DFT results

| formula | symmetry | system | measured | functional | volume [Å³/atom] |
|---|---|---|---|---|---|
| GaBSb2 | P3m1 | - | - | PET-OMat-S (machine-learned potential) | 23.8 |
| Li2EuNb2O7 | Cmcm | - | - | PBE+U | 12.2 |
| CuCdS2 | C2/m, No. 12 | - | - | WC | 18.4 |
| CdZnCl2Br2 | Cm, No. 8 | (100) biaxial strain, ε = +2% | - | PET-MAD-S 1.6+D3(BJ) (machine-learned potential) | 25.6 |
| TiSiN2O | Cc, No. 9 | (010) biaxial strain, ε = +2.4% | - | DFT-PBEsol | 14.4 |
| MoIr | P-6m2 | - | MoIr (Pmma): volume = 14.64 Å³/atom (diffraction) | RPBE | 15.1 |
| PdNiGe2 | Pmn21, No. 31 | +1.2% [010] uniaxial strain | - | DFT-PBEsol | 14.6 |
| Ga4InN5 | R-3m, No. 166 | (0001) biaxial strain, ε = -1% | - | DFT-PBEsol | 9.9 |
| Pb2HfZrO6 | I4/m | - | - | DFT-PBEsol | 13.8 |
| β-FeB | - | non-spin-polarized | FeB (Pnma): volume = 8.23 Å³/atom (300 K, diffraction) | DFT-PBEsol | 7.7 |
| RuPd2Co3Si3 | Amm2, No. 38 | - | - | PET-OMat-S (machine-learned potential) | 12.5 |
| Cd2ZnTe3 | Cm | -0.5% uniaxial strain along [001] | - | Stillinger-Weber (force field) | 31.9 |